trigonal YScGaN3 in P3m1, #156 by GLLB-SC -> calculated Eg^dir 3.208 eV
monoclinic Lu4PAsBi2 in P2/m, #10 by PET-OMat-S (machine-learned potential) -> volume 25.9 A^3/atom
rhombohedral GaAl6P7 in R3m, #160 by vdW-DF3-opt2 -> hole eff. mass (directional harmonic avg.) 0.368 mₑ
trigonal Pb2ZnSSe2 in P-3m1, #164, fixed Pb2SnSSe2 cell by DFT-PBEsol -> lowest zone-center optical phonon frequency (negative if imaginary) -69.81 1/cm
monoclinic ordered Sn0.75Si0.25O2 in C2/m, #12 by DFT-PBEsol -> volume 11.0 A^3/atom
tetragonal Y2ZrZn in P4mm, #99 by DFT (LDA) -> volume 23.2 A^3/atom
triclinic KBr3 in P-1, #2 by DFT-PBEsol -> formation enthalpy -1.07 eV/atom
monoclinic GaIn4BAs6 in Cm, #8 by GAM -> formation enthalpy 0.07 eV/atom
tetragonal ZrVAg in P4/nmm, #129, pressure: 7.5 GPa by DFT-r2SCAN -> DOS within ~0.2 eV of EF 0.757 states/eV per atom
monoclinic Sr4CaCdO6 in C2/m, #12 by DFT (LDA) -> E_mix (ref. Sr2CdO3 and Sr2CaO3, both P-3m1) 0.582 meV atom⁻¹
full-Heusler Co2FeSi, -3.6% strain applied along the [001] axis by DFT-HSE06 -> volume 10.9 A^3/atom
rhombohedral MgSiSe3 in R-3, #148 by DFT-HSE06 -> calculated band gap Eg 1.56 eV
BaLuCu2Ge2 in P-3m1 by DFT-PBEsol -> K0 71 GPa
tetragonal BaLa2InN in P4/mmm, #123 by DFT-PBEsol -> C33 103.3 GPa, C44 26.17 GPa, Drude plasma energy ħω_p averaged over directions 3.107 eV, ab-plane unscreened plasma frequency 3.222 eV, mean ρ0 × λ over crystal directions 21.22 10⁻¹⁶ Ω m², ρ0 × λ (∥ c) 24.22 10⁻¹⁶ Ω m²
stannite-type Cu2CoSnS4 by DFT-r2SCAN (remark: not the ground state) -> lattice parameter a 5.382 Å, c-axis lattice parameter 10.71 Å, calculated density 4.634 g/cm^3, average nearest-neighbor distance ⟨dNN⟩ 2.309 Å; vs experiment: a = 5.4, c = 10.796 Å (stannite, powder XRD), density 4.56 g/cm³ (tetragonal, calculated from lattice parameters, X-ray)
cubic Cu3In in Pm-3m, #221 by DFT-PBEsol -> formation enthalpy 0.02 eV/atom